First-principles data

rhombohedral FeNiPdPt (space group R3m) | EAM (force field) | bulk modulus 177 GPa
rhombohedral BGaNSb (space group R3m) | DFT-PBEsol | lattice constant a 3.465 Å | lattice constant c 17.33 Å | density 5.978 g/cm³ | mean distance to the nearest neighbour 1.849 Å | shortest distance from N to its first shell of neighbours 1.541 Å | longest distance from N to its first shell of neighbours 1.541 Å
cubic O3W, +1.6% isotropic strain within the (001) plane | DFT (r2SCAN) (remark: without LO-TO splitting) | highest zone-center phonon 581 cm-1
tetragonal CdCl2F2K2 (space group I4/mmm) | PBE0@PBE | theoretical band gap 5.7 eV
trigonal Al2AsGaSb2 (space group P3m1) | PBEsol+D3(BJ) | theoretical band gap 0.0 eV
TiO2 (space group P42/nmc) | DFT (r2SCAN) | electron effective mass 0.79 m_e [experiment: TiO2 (anatase, I41/amd): electron mass = 1 m_e (approximate)]
MgCdZn2O4 (space group Cm), -1% biaxial strain in the (001) plane | DFT-PBE | volume 13 Å³/atom
tetragonal O3PbV, +0.75% isotropic strain within the (001) plane | DFT-PBEsol | largest spin moment on one atom 0.888 μB | energy relative to the unstrained cell 0.786 meV/atom | mean in-plane stress, positive in tension 1.158 GPa
hexagonal Cs3F9MnNi2 (space group P63/mmc) | DFT (r2SCAN) | magnetic moment 0.0 μB/atom
cubic Co2Zr (space group Fd-3m) | DFT (LDA) | volume 13 Å³/atom [experiment: volume = 13.89 Å³/atom (diffraction)]
CdZnAl4O8 (space group F-43m) | MACE-MPA-0 (machine-learned potential) (remark: without LO-TO splitting) | highest zone-center phonon 787 cm-1
trigonal Ga2Ge2O5 (space group P-3m1) | MACE-MPA-0 (machine-learned potential) (remark: doubtful: it includes the strain energy of another functional's geometry) | formation energy -1.3 eV/atom
trigonal S3Se5W4 (space group P3m1), ordered P3m1 structure with 25% unlike-atom pairs | GFN1-xTB (tight binding) | volume 18 Å³/atom
orthorhombic GeO4Sn (space group Cmmm), +3% axial strain in the [001] direction | PET-MAD-S 1.6 (machine-learned potential) (remark: without LO-TO splitting) | highest zone-center phonon 794 cm-1
cubic Pt (space group Fm-3m) | TPSS | density of states within about 0.2 eV of the Fermi level 1.833 states/eV per atom | mean Fermi velocity 4.180 10⁵ m/s | shear modulus (Hill average) 63.17 GPa | Young's modulus (Hill average) 175.9 GPa | elastic constant C11 335.9 GPa | elastic constant C12 241.4 GPa [experiment: shear modulus = 64 GPa (approximate, depends on sample preparation), Young's modulus = 168 GPa (293 K), C11 = 348.7 GPa (single crystal, 300 K, inelastic X-ray scattering), C12 = 250.7 GPa (fcc, 298 K)]
CdZnSSe (space group Pmm2), +2.25% biaxial strain in the (100) plane | HSE06@PBE | theoretical band gap 1.7 eV [experiment: Cd0.5Zn0.5S0.5Se0.5 (wurtzite, P63mc): band gap = 2.45 eV (film, 300 K, optical transmission)]